DFT results

[r2SCAN+rVV10] gamma-indium monoselenide: volume = 29 Å³ per atom
[r2SCAN+rVV10] monoclinic CdAg5TlSe4 in Cm: volume = 23 Å³ per atom
[r2SCAN] orthorhombic AgKO2 in Cmcm: volume = 19 Å³ per atom
[HSE06] cubic AlTlCs2H6 in Fm-3m: volume = 17 Å³ per atom
[r2SCAN+rVV10] Sn2(SO4)F2 in P2: volume = 15 Å³ per atom
[r2SCAN] orthorhombic Zr2CaBaO6 in Imm2: volume = 14 Å³ per atom
[r2SCAN+rVV10] rhombohedral Al2MgTe2S2 in R-3m: volume = 26 Å³ per atom
[r2SCAN] CsZr3Bi3Te in R-3m: volume = 33 Å³ per atom
[r2SCAN+rVV10] BaCd2Bi2 in I4/mmm: volume = 32 Å³ per atom
[r2SCAN] cubic lithium telluride (Li2Te) in Pn-3m: volume = 36 Å³ per atom [observed: Li2Te (Fm-3m): volume = 22.93 Å³/atom (diffraction)]
[PBEsol] Li3BaC2 in C2/m: volume = 19 Å³ per atom
[r2SCAN] rhombohedral U3Sr2Na2O12 in R-3m: volume = 14 Å³ per atom
[r2SCAN] cubic CuTcSc2 in Fm-3m: volume = 17 Å³ per atom
[r2SCAN] TaS2 in P63/mmc: volume = 21 Å³ per atom [observed: volume = 19.18 Å³/atom (diffraction)]
[PBEsol] tetragonal CdAgMg in I4mm: volume = 19 Å³ per atom
[r2SCAN] pyrite iron disulfide: volume = 13 Å³ per atom [observed: volume = 13.25 Å³/atom (295 K, diffraction)]
[r2SCAN] Na2Pd3O4 in Immm: volume = 12 Å³ per atom
[r2SCAN+rVV10] tetragonal calcium magnesium orthosilicate (CaMgSiO4) in I-4: volume = 12 Å³ per atom [observed: CaMgSiO4 (Pnma): volume = 12.24 Å³/atom (diffraction)]
[vdW-DF-cx] tetragonal ZnHgI4 in I-4: volume = 38 Å³ per atom
[vdW-DF3-opt2] rhombohedral AlGeTe in R-3m: volume = 28 Å³ per atom
[r2SCAN+rVV10] Li14P2O3N6 in P-3: volume = 9 Å³ per atom
[r2SCAN+rVV10] monoclinic Sn2Hg3Rb2F12 in C2/m: volume = 17 Å³ per atom
[r2SCAN+rVV10] orthorhombic LuSCl in Pmmn: volume = 25 Å³ per atom
[r2SCAN] orthorhombic trifluorosilanol (Si(OH)F3) in C222_1: volume = 9 Å³ per atom